First-principles data

* CoAl3 (P4/mmm): PET-OMat-S (machine-learned potential) mean atomic volume 14.2 Å³ per atom
* rhombohedral magnesium germanium nitride (R-3m, #166), biaxial ε∥ = -1%, (0001) plane: PBEsol mean atomic volume 9.3 Å³ per atom
* tetragonal V-Al compound VAl2 (I4/mmm, #139): r2SCAN (remark: not the ground state) mean atomic volume 14.6 Å³ per atom
* tetragonal Ba2ZrHfO6 (barium zirconium hafnium oxide) (P4/mmm, #123), at 10 GPa: PET-OMAD-S (machine-learned potential) mean atomic volume 13.7 Å³ per atom
* hexagonal TaMo5N6 (tantalum molybdenum nitride) (P-6m2, #187): PBE mean atomic volume 10.3 Å³ per atom
* orthorhombic ReMoO6 (rhenium molybdenum oxide) (Pmm2, #25): SevenNet-l3i5 (machine-learned potential) mean atomic volume 13.9 Å³ per atom
* PdCuAuSn (Pmm2), -1.2% biaxial strain in the (100) plane: r2SCAN mean atomic volume 16.2 Å³ per atom
* tsumoite (bismuth monotelluride): GFN1-xTB (tight binding) mean atomic volume 30.9 Å³ per atom; vs observed: volume = 33.94 Å³/atom (diffraction)